Simulation summary

## BaFe2O4 [I-4]
r2SCAN+U results
density: 4.30 g/cm³
energy above competing phases: 42 meV/atom
experiment: BaFe2O4 (hexagonal, P63/mmc): density = 4.78 g/cm³ (298 K, X-ray)

## Bi2Se3 [Pnma]
HSE06+D3 results
formation energy: -0.4 eV/atom
experiment: Bi2Se3 (R-3m): formation enthalpy = -139.95 kJ/mol

## AsMn2NaTe [P3m1]
r2SCAN+rVV10 results
volume: 24 Å³/atom

## Tl2ZnSnTe4 [I-42m]
r2SCAN+rVV10 results
density: 7.26 g/cm³
energy above competing phases: -3 meV/atom
cohesive energy: 2.86 eV/atom

## ZrO2 [C2/c]
PBE results
volume: 13 Å³/atom
experiment: ZrO2 (P21/c): volume = 11.70 Å³/atom (diffraction)

## ClLiO4 [F-43m]
r2SCAN results
shear modulus: 5 GPa
Young's modulus: 13 GPa

## Cl2O2Sr2Zn [I4/mmm]
r2SCAN+rVV10 results
formation energy: -2.6 eV/atom

## Cl7CoMgW [C2/m]
r2SCAN+U+rVV10 results
calculated band gap: 1.9 eV

## B2GaLiO5 [P-1]
r2SCAN results
density: 3.63 g/cm³
energy above competing phases: 65 meV/atom
cohesive energy: 5.84 eV/atom

## anti-K2NiF4-type Br2K4O
PBE results
volume: 33 Å³/atom
experiment: volume = 31.25 Å³/atom (diffraction)

## Ca4Cu3O12Th [Im-3]
r2SCAN results
magnetic moment: 0.0 μB/atom

## NaNbO3 [Pna21]
HSE06 results
calculated band gap: 3.9 eV
experiment: NaNbO3 (Pbcm): band gap = 3.4 eV (photoconductivity)

## NaS4Ta2 [Pmm2]
r2SCAN results
magnetic moment: 0.0 μB/atom

## Tl4ZnTe3 [Iba2]
r2SCAN+rVV10 results
formation energy: -0.3 eV/atom

## B4C2MgN2 [P21212]
r2SCAN results
formation energy: -0.7 eV/atom

## Mn2P2Th [I4/mmm]
r2SCAN results
volume: 17 Å³/atom

## Fe2La3O12Ti2 [R3]
the learned potential PET-OMATPES, at its own relaxed structure and not DFT's results
volume in a learned potential, at its own relaxed structure: 12.42 Å³ per atom
formation energy in a learned potential, at its own relaxed structures: -2.980 eV per atom
energy above rivals in a learned potential, at its own relaxed structures: 39 meV per atom

## H5Ti2 [P4/mmm]
r2SCAN results
magnetic moment: 0.0 μB/atom

## LiLuO2 [I41/amd], element: Li
r2SCAN, harmonic results
lowest optical phonon at Γ (negative if imaginary) by r2SCAN: 121 cm⁻¹
highest phonon at Γ without the LO shift by r2SCAN: 525 cm⁻¹
lowest phonon among the waves that double the cell (negative if imaginary) by r2SCAN: 65 cm⁻¹
most imaginary phonon (negative, or 0 if there is none) by r2SCAN: 0 cm⁻¹
top of the phonon spectrum by r2SCAN: 695 cm⁻¹
mean phonon frequency by r2SCAN: 299 cm⁻¹

## BaBr6CrRb2 [P-1]
r2SCAN+rVV10 results
density: 4.11 g/cm³
energy above competing phases: 34 meV/atom
cohesive energy: 3.50 eV/atom

## BiNaO6V2 [I4mm]
r2SCAN results
shear modulus: 33 GPa
Young's modulus: 84 GPa

## double perovskite Ba2INaO6
PBE results
volume: 15 Å³/atom

## Cl2Cs2I4Ti [I4/mmm]
r2SCAN+rVV10 results
density: 4.32 g/cm³
energy above competing phases: 17 meV/atom
cohesive energy: 3.27 eV/atom

## Al8Fe4Na [I4/mmm]
r2SCAN results
largest atomic moment: 2.11 μB
magnetisation: 0.48 T
size of the spin polarisation at Fermi level: 21 %
lead of parallel spins over the best other order: 24 meV per magnetic atom

## Cs6GaSb3 [P21/m]
r2SCAN+rVV10 results
magnetic moment: 0.0 μB/atom

## Ge2Li3Ni4 [P-3m1]
r2SCAN results
volume: 11 Å³/atom

## BaCoO2 [C2/c]
r2SCAN results
volume: 16 Å³/atom
experiment: BaCoO2 (P3121): volume = 16.62 Å³/atom (diffraction)

## AlCuRb4Te4 [I222]
r2SCAN with spin-orbit coupling results
split-off energy of the valence edge in r2SCAN: 0.284 eV
spin splitting at the valence edge in r2SCAN: 3 meV
Rashba coefficient of the valence edge in r2SCAN: 0.03 eV Å
spin splitting at the conduction edge in r2SCAN: 0.000 meV
Rashba coefficient of the conduction edge in r2SCAN: 0.01 eV Å

## AlNi4Th [Cmmm]
r2SCAN results
density: 9.49 g/cm³
energy above competing phases: -18 meV/atom
cohesive energy: 5.21 eV/atom
states at Fermi level: 0.64 per eV per atom

## ClHMgO [P63mc]
HSE06 results
calculated band gap: 5.8 eV

## HLiS [Ama2]
HSE06 results
calculated band gap: 4.7 eV

## Al4CO4 [Cmc21]
r2SCAN results
formation energy: -2.5 eV/atom
experiment: formation enthalpy = -2303 kJ/mol (powder, 298.15 K, vapour pressure measurements)